Computed values

crystal, symmetry, case, method, remark, result, expt.
ScInAlN3, P3m1, -, GGA-PBEsol, doubtful, hole effective mass (harmonic mean over directions) 0.697 m₀, -
Al3 As2 Sb1, Imm2, uniaxial [100] strain of +2.4%, PET-MAD-S 1.6+D3(BJ) (machine-learned potential), without LO-TO splitting, highest Γ-point phonon frequency 351 cm^-1, -
C1 N1 Ti2, R-3m, -, AM05, -, D(E) averaged from about 0.2 eV below to about 0.2 eV above EF 0.316 states/eV per atom; Fermi velocity averaged over the Fermi surface 6.201 10⁵ m/s, -
Lu4AlNbO10, Cc, +4.5% biaxial strain in the (001) plane, GGA-PBE, -, lattice constant a 15.53 Å; cell length b 7.162 Å; c-axis lattice parameter 10.55 Å; D_calc 6.582 g/cm3; mean nearest-neighbour distance 1.944 Å; shortest Al–X distance (X in the first shell) 1.787 Å, -
ordered Ta0.5Nb0.5C, P-6m2, uniaxial [11-20] strain of +1%, GGA-PBEsol, -, mean atomic volume 12.9 Å³/atom, -
Cu3 In4 Ni5, P3m1, uniaxial [0001] strain of -2%, GGA-PBEsol, -, lattice constant a 4.261 Å; c-axis lattice parameter 10.36 Å; D_calc 9.618 g/cm3; mean nearest-neighbour distance 2.534 Å; shortest Ni–X distance (X in the first shell) 2.522 Å; maximum distance from Ni to its first-shell neighbors 3.055 Å, -
Ge1 Hf2 N4, P2_1/m, -, PET-MAD-S 1.6 (machine-learned potential), -, wavenumber of the lowest-lying optical phonon at the Brillouin zone centre (negative if imaginary) 69.65 cm^-1, -
Co1 Fe4 Ni4 Pt1, Pm, (001) plane strained biaxially by +4.5%, MACE-MPA-0 (machine-learned potential), -, strain energy 47.09 meV/atom; ⟨σ∥⟩ (tension positive) 12.60 GPa, -
Ag1 Br2 Cu1, R3m, uniaxial [0001] strain of +2.25%, revPBE, -, hole effective mass (harmonic mean over directions) 0.941 m₀; strain energy 1.210 meV/atom; uniaxial normal stress (compression negative) 0.696 GPa, -
SrTiO3 (strontium titanate), P4mm, (001) plane strained biaxially by -0.8%, r2SCAN meta-GGA, -, wavenumber of the lowest-lying optical phonon at the Brillouin zone centre (negative if imaginary) 102.6 cm^-1, -
PtTe2, P-3m1, -1% biaxial strain in the (10-10) plane, PBE+D3(BJ), without LO-TO splitting, highest Γ-point phonon frequency 173 cm^-1, -
Fe3Co2Pt, P-3m1, -, GGA-PBEsol, -, formation energy from the elements 0.00 eV per atom, -
marcasite-type ruthenium diphosphide, Pnnm, -, r2SCAN meta-GGA, -, mean atomic volume 14.6 Å³/atom, volume 14.42 Å³/atom (diffraction)
As3 B3 N8, Pm, -, GGA-PBE, -, mean atomic volume 10.0 Å³/atom, -
anatase hafnium oxide, I4_1/amd, -, GGA-PBEsol, -, effective mass of electrons 0.58 m₀, -
Ce3 O8 Ti1, P4/mmm, -, GGA-PBE, -, computed bandgap 1.29 eV, -
NbN (niobium nitride), I4_1md, (001) plane strained biaxially by -2.25%, GW (G0W0@PBE), -, computed bandgap 0.43 eV, "unstrained NbN (Fm-3m): band gap 0 eV (a metal, no gap)"
Cd2PI, R3m, -, PET-OMat-S+D3(BJ) (machine-learned potential), -, isotropic shear modulus μ (Hill approximation) 7.53 GPa; Hill-averaged Young's modulus 20.79 GPa; C11 65.13 GPa; C12 36.34 GPa; C13 11.25 GPa; C33 36.89 GPa, -
Al2 B1 N3, P3m1, -, PET-OMAD-S (machine-learned potential), -, mean atomic volume 9.0 Å³/atom, -
ordered InP0.5As0.5, P-4m2, (110) plane strained biaxially by +1.6%, GFN1-xTB (tight binding), -, strain energy 2.489 meV/atom; ⟨σ∥⟩ (tension positive) 0.924 GPa, -
Ge2 N4 Si1, P2_1/m, "+6.75% shear, axes [001] and [010]", MS2, -, hole effective mass (harmonic mean over directions) 1.308 m₀, -
bcc molybdenum, -, -, r2SCAN meta-GGA, -, D(E) averaged from about 0.2 eV below to about 0.2 eV above EF 0.560 states/eV per atom; Fermi velocity averaged over the Fermi surface 8.275 10⁵ m/s; isotropic shear modulus μ (Hill approximation) 122.6 GPa; Hill-averaged Young's modulus 319.9 GPa; C11 488.4 GPa; C12 165.4 GPa, "shear modulus 122 GPa (bcc), Young's modulus 324 GPa (bcc, 298 K), C11 463 GPa (single crystal, 293 K), C12 176 GPa (bcc)"
Ba3Cd2Bi3, P-4m2, -, PET-OMAD-S (machine-learned potential), -, mean atomic volume 36.9 Å³/atom, -
covellite copper(II) sulfide, -, uniaxial [0001] strain of +3.6%, GGA-PBE, -, lattice constant a 3.794 Å; c-axis lattice parameter 17.09 Å; D_calc 4.471 g/cm3; mean nearest-neighbour distance 2.214 Å; shortest S–X distance (X in the first shell) 2.132 Å; maximum distance from S to its first-shell neighbors 2.438 Å, "unstrained CuS (P63/mmc): density 4.68 g/cm³; unstrained CuS (covellite, P63/mmc): a = 3.79 Å"
SnO2 (tin dioxide), P6_222, -, r²SCAN+D3(BJ), without LO-TO splitting, highest Γ-point phonon frequency 927 cm^-1, "SnO2 (rutile, P42/mnm): highest zone-centre phonon 782 cm⁻¹ (single crystal, B2g, Raman active)"
ordered CuCd0.5Zn0.5O2, Pm, -, GGA-PBE, -, D_calc 5.839 g/cm3; mean nearest-neighbour distance 2.006 Å; lattice constant a 5.434 Å; cell length b 3.309 Å; c-axis lattice parameter 5.834 Å; cell angle beta (conventional cell) 90.62 °, -
Ta3VO10, Pm, "+2% biaxial strain in the (001) plane, other dimensions held", GLLB-SC, doubtful, hole effective mass (harmonic mean over directions) 3.631 m₀, -
Au1 Fe6 Pt1, P4/mmm, -, r2SCAN meta-GGA, doubtful: it includes the strain energy of another functional's geometry, formation energy from the elements -0.01 eV per atom, -
ordered GaP0.5Sb0.5, P-4m2, -, GGA-PBE, -, bulk elastic modulus 56 GPa, -
HfSTe, -, sheet, r2SCAN meta-GGA, -, computed bandgap 0.48 eV, -
NiAs-type MoN, P63/mmc, +3% biaxial strain in the (0001) plane, vdW-DF-cx, -, D(E) averaged from about 0.2 eV below to about 0.2 eV above EF 0.506 states/eV per atom; Fermi velocity averaged over the Fermi surface 6.421 10⁵ m/s, -
Hf3 N4 Nb1, R-3m, (0001) plane strained biaxially by -1%, GGA-PBE, doubtful, D(E) averaged from about 0.2 eV below to about 0.2 eV above EF 0.346 states/eV per atom, -